Simulation summary

With PBEsol, we obtain for ScInN2 (space group R-3m) an elastic constant C13 of 100.1 GPa, an elastic constant C33 of 357.7 GPa and an elastic constant C44 of 85.14 GPa.
Experimentally, undoped O3PbSn (Fd-3m) has a band gap of 2.8 eV (powder, UV-vis diffuse reflectance). Calculations on a neutral O monovacancy (VO) (site 2 of 2) in O3PbSn (space group Cmcm) (30-site supercell) with B3LYP yield a calculated widest gap near the Fermi level of 2.398 eV and a calculated gap between filled and empty levels of 2.398 eV.
Calculations on Sn substituting for In (next to 1 As and 3 P) in In2Ga4P5As (space group P1) (1 in 4) with PBE (remark: doubtful: it includes the strain energy of another functional's geometry) yield a substitution energy of 0.95 eV.
Calculations on the (001) surface plane of Sn (space group Cmce) (film thickness 9.7 Å) with PBE yield a mean distance to the nearest neighbour of 3.119 Å, a distance between the film's outermost nuclei of 8.089 Å and a shortest distance between two atoms of 3.112 Å.
With PBE, we obtain for HfSi8TiWZr (space group P2) a density of 6.655 g/cm³, a mean distance to the nearest neighbour of 2.575 Å, a lattice constant a of 6.076 Å, a lattice constant b of 4.906 Å, a lattice constant c of 6.082 Å and a β of the conventional cell of 91.93 °.
Calculations on the (001) surface plane of pyrite-type P2Si (film thickness 5.7 Å) with optB88-vdW yield a density of states within about 0.2 eV of the Fermi level of 0.059 states/eV per atom.
With PBEsol, we obtain for In on a lattice site (InAg) in hcp Ag (space group P63/mmc) (6.25% In doping) a density of states within about 0.4 eV of the Fermi level of 0.275 states/eV per atom.
With PET-OMAD-S (machine-learned potential), we obtain for the (001) surface plane of Pb3SeTe2 (space group Immm) (film thickness 6.7 Å) a surface energy of 0.50 J/m².
With PET-OMat-S (machine-learned potential), we obtain for the (010) surface plane of AlN2Sc (space group Cm) (film thickness 10.2 Å) a surface energy of 1.56 J/m².
Calculations on a sheet of BiSbSe2Te (space group R3m) (2 layers) with r2SCAN+D3(BJ) yield an ionization potential of 5.58 eV.
Calculations on an atomically thin sheet of GeS4Sn (space group P2/m) (1-layer slab) with HSE06@PBE yield a calculated smallest direct gap of 1.893 eV.
Calculations on the (100) surface plane of FeO6Ta2 (space group P42/mnm) (film thickness 4.8 Å) with HSE06 yield a largest spin moment on one atom of 3.621 μB.
With MACE-MPA-0 (machine-learned potential), we obtain for GaInO6Sc2 (space group R3) an elastic Debye temperature of 545.9 K.
With PBEsol, we obtain for the (11-20) surface of ferroelectric LiTaO3 (space group R3c) (7.7 Å film) an ionization potential of 7.06 eV.
Calculations on GeN4Si2 (space group R3m) with r2SCAN yield a calculated widest gap near the Fermi level of 3.155 eV and a calculated gap between filled and empty levels of 3.155 eV.
With HSE06@PBE, we obtain for a neutral P-on-Br antisite (PBr) in a sheet of BrGe2P (+2% in-plane biaxial strain, 32-atom supercell) a calculated widest gap near the Fermi level of 1.033 eV and a calculated gap between filled and empty levels of 1.033 eV.